Q: What does r²SCAN give for AgCu2Ni [P4/mmm, No. 123] (remark: doubtful)?
A: The density of states within about 0.2 eV of the Fermi level is 0.466 states/eV per atom and the mean Fermi velocity is 5.489 10⁵ m/s.

Task: estimate the GGA-PBEsol result for CuNd2O4 [I4/mmm, No. 139] (+1.5% (001) biaxial strain).
Answer: density of states within about 0.2 eV of the Fermi level 1.686 states/eV per atom, spin polarisation near the Fermi level 95.30 %, largest spin moment on one atom 2.758 μB, energy relative to the unstrained cell 7.081 meV/atom and mean in-plane stress, positive in tension 5.832 GPa
In the lab, CuNd2O4 (I4/mmm) shows an ordered moment of 1.3 μB (for Nd, roughly, at 0.4 K, by neutron scattering, on a single crystal).

Q: What does r²SCAN give for Au4NaSb2 [R-3m, No. 166]?
A: The density of states within about 0.2 eV of the Fermi level is 0.250 states/eV per atom.

Task: estimate the GGA-PBEsol result for Ag3Hg [Pm-3m].
Answer: density of states within about 0.2 eV of the Fermi level 0.257 states/eV per atom, mean Fermi velocity 13.21 10⁵ m/s, shear modulus (Hill average) 28.14 GPa, Young's modulus (Hill average) 77.77 GPa, elastic constant C11 129.8 GPa and elastic constant C12 99.75 GPa

Q: What does DFT-LDA give for NbSSe [P-6m2, No. 187]?
A: The density of states within about 0.2 eV of the Fermi level is 0.881 states/eV per atom.

Q: What does GGA-PBEsol give for VSi [Pnma, No. 62]?
A: The density of states within about 0.2 eV of the Fermi level is 0.891 states/eV per atom.

Q: What does DFT-LDA give for nickeline (NiAs) [P6_3/mmc, No. 194]?
A: The density of states within about 0.2 eV of the Fermi level is 0.567 states/eV per atom.

Task: estimate the GGA-PBEsol result for MoTiC [P3m1, No. 156] (uniaxial strain ε = -0.5% along [0001]).
Answer: density of states within about 0.2 eV of the Fermi level 0.651 states/eV per atom, mean Fermi velocity 2.132 10⁵ m/s, energy relative to the unstrained cell 0.435 meV/atom and uniaxial stress, positive in tension -1.817 GPa

Task: estimate the DFT-LDA result for InCoNb2S2 [Pm, No. 6] (+3% (001) biaxial strain).
Answer: density of states within about 0.2 eV of the Fermi level 0.521 states/eV per atom

Q: What does DFT-LDA give for GaBNP [P3m1, No. 156] (at a pressure of 0.5 GPa)?
A: The density of states within about 0.2 eV of the Fermi level is 0.147 states/eV per atom.

Q: What does PBE+D3(BJ) give for AgAsCl4 [P-1, No. 2]?
A: The density of states within about 0.2 eV of the Fermi level is 0.713 states/eV per atom.

Task: estimate the DFT-LDA result for CuMgO2 [P-6m2, No. 187] (+2% (0001) biaxial strain).
Answer: density of states within about 0.2 eV of the Fermi level 0.451 states/eV per atom, mean Fermi velocity 2.721 10⁵ m/s and mean in-plane stress, positive in tension 4.622 GPa

Task: estimate the GGA-PBEsol result for ordered InP0.5Sb0.5 [R-3m, No. 166] (lattice parameters set to In2AsSb values).
Answer: density of states within about 0.2 eV of the Fermi level 0.548 states/eV per atom and mean Fermi velocity 7.353 10⁵ m/s

Task: estimate the LDA (VWN) result for BiPtY [P4_2/mmc, No. 131].
Answer: density of states within about 0.2 eV of the Fermi level 0.532 states/eV per atom

Q: What does GGA-PBE give for FeMnGe2 [P2_1, No. 4] (uniaxial strain ε = +0.8% along [100])?
A: The density of states within about 0.2 eV of the Fermi level is 0.705 states/eV per atom, the spin polarisation near the Fermi level is -62.55 %, the largest spin moment on one atom is 1.994 μB, the energy relative to the unstrained cell is 0.538 meV/atom and the uniaxial stress, positive in tension is 1.604 GPa.

Q: What does GGA-PBE give for ZrWMo2N4 [P2/m]?
A: The density of states within about 0.2 eV of the Fermi level is 0.461 states/eV per atom.